DFT results

crystal  space group  system  functional  result  measured
Bi2(TeO4)(TeO3)2  C2/c  (310) slab  r2SCAN  surface energy per unit area 0.24 J/m^2  -
Zn2InGaO5  P63/mmc  -  r2SCAN  net magnetization 0.00 μ_B/atom  -
ZnGa2SiAs4  I-42m  -  r2SCAN  crystal density 5.00 g/cc; energy relative to competing phases 1 meV atom⁻¹; cohesive energy (E_coh) 3.28 eV atom⁻¹  -
palladium monoselenide (PdSe)  P42/m  -  r2SCAN  crystal density 7.68 g/cc; energy relative to competing phases -22 meV atom⁻¹; cohesive energy (E_coh) 3.70 eV atom⁻¹; N(EF) 0.05 per eV per atom  density = 7.8 g/cm³
NbNi  Cmcm  (130) slab, nonmagnetic calculation  r2SCAN  surface energy per unit area 2.47 J/m^2  -
RbK2Cu3As2  R-3m  -  r2SCAN  theoretical Eg 1.43 eV  -
CsCl-type ScPt  -  -  r2SCAN  formation energy per atom -1.30 eV atom⁻¹  formation enthalpy = -209.6 kJ/mol
SnNb2O6  C2/c  (100) surface  r2SCAN  surface energy per unit area 0.43 J/m^2  -